Compound & Space group & Case & Method & Remark & Result & experiment \\
\hline
MgSb2O6 & P42/mnm & - & a search for surface states (r2SCAN) & may differ on a face or cut of like energy & semilocal-DFT surface bandgap 1.10 eV & - \\
Ni2Ga2Ge & P-3m1 & - & r2SCAN & - & atomic volume 14 Å³ per atom & - \\
PdNi$_{15}$Sr$_{16}$O$_{48}$(20$\bar{1}$) slab & Cm & nonmagnetic calculation & r2SCAN+U & - & surface energy 0.8 J/m2 & - \\
MnMgTe$_2$ & Pna2$_1$ & - & r2SCAN+rVV10 & - & E$_f$ -0.8 eV atom⁻¹ & - \\
L12 AlFe$_3$ & - & - & r2SCAN & - & E$_f$ -0.2 eV atom⁻¹ & AlFe3 (Fm-3m): formation enthalpy = -78 kJ/mol (assessed experimental data) \\
AlCuSc & Amm2 & - & r2SCAN & - & root-mean-square band velocity at E$_F$ 2.61 10⁵ m/s; intraband plasma frequency for a-axis polarisation 2.41 eV; plasma frequency along the b axis 2.76 eV; unscreened plasma frequency along c 3.17 eV & - \\
CuLaBaTe$_3$(101) slab & Pnma & - & HSE06, as a correction to r2SCAN+rVV10 & - & HSE06 depth of the valence band maximum below the vacuum level 5.58 eV; hybrid-functional (HSE06) electron affinity at the most stable facet 4.22 eV & - \\
TaCsB$_2$O$_6$ & Pmn2$_1$ & - & HSE06 & - & calculated band gap 5.0 eV & - \\
Sc$_{16}$O$_{15}$(10$\bar{1}$4) slab & R$\bar{3}$m & - & r2SCAN & on the ScO side of (10−14), next to Sc & energy barrier for NH$_3$ dissociation from the molecularly adsorbed state (r²SCAN) 0.61 eV; NH$_3$ dissociated-state energy with the fragments next to each other (r2SCAN meta-GGA) -2.70 eV; NH$_3$ dissociation TS energy (r2SCAN) -0.541 eV & - \\
Ga$_2$MgSiN$_4$ & I$\bar{4}$2m & - & r2SCAN & - & calculated band gap 3.3 eV & - \\
Hf$_4$S & P2/c & helium interstitial defect (He$_{\mathrm{i}}$) & r2SCAN & in a cell of 20 atoms & binding energy of a single interstitial He atom -2.39 eV; lattice volume expansion due to a single helium interstitial 7.1 Å3 & - \\
Ta$_{16}$AgLi$_{15}$O$_{48}$ & P$\bar{1}$ & - & r2SCANh & - & calculated band gap 3.2 eV & - \\
CoMgOS & P6$_3$mc & - & r2SCAN+rVV10 & - & E$_f$ -1.5 eV atom⁻¹ & - \\
Al$_2$Hf$_5$C$_3$ & R$\bar{3}$m & copper interstitial defect (Cu$_{\mathrm{i}}$) & r2SCAN & - & binding energy of a single interstitial Cu atom 0.63 eV; lattice volume expansion due to a single copper interstitial 4.8 Å3; difference in total cell magnetic moment (with minus without one interstitial Cu atom) 0.00 μ_B & - \\
AgPS & I$\bar{4}$ & - & r2SCAN+rVV10 & no self-trapped carrier was found & hole self-trapping energy 0.00 eV & - \\
Ba4Hf3O10 & I4/mmm & - & HSE06 & - & calculated band gap 5.2 eV & - \\